orthorhombic Bi2O3 in Pnma / r2SCAN+rVV10 / bulk modulus: 30 GPa [observed: Bi2O3 (alpha, monoclinic, P21/c): bulk modulus 85.4 GPa (powder, 300 K, high-pressure synchrotron XRD)]
tetragonal Ti2PbBaO6 in P4mm / r2SCAN / bulk modulus: 89 GPa
monoclinic Fe2AsSe3 in C2/m / r2SCAN+rVV10 / bulk modulus: 123 GPa
monoclinic Ni5Mn3As4 in Pm / r2SCAN / bulk modulus: 126 GPa
Ba2Ca2Bi2O in I4/mmm / r2SCAN+rVV10 / bulk modulus: 42 GPa
monoclinic CaO4 in C2/m / r2SCAN / bulk modulus: 71 GPa
rhombohedral Zn4KP3 in R-3m / r2SCAN / bulk modulus: 56 GPa
hexagonal Ta4TiAs3P2 in P6_3/mmc / r2SCAN / bulk modulus: 181 GPa
MgTi(BO3)2 in R-3 / r2SCAN / bulk modulus: 158 GPa
orthorhombic perovskite CoTbO3 / r2SCAN+U / bulk modulus: 220 GPa
CsBaGa2Sn2 in P63/mmc / r2SCAN / bulk modulus: 29 GPa
hexagonal AlMnC2 in P6_3/mmc / r2SCAN / bulk modulus: 220 GPa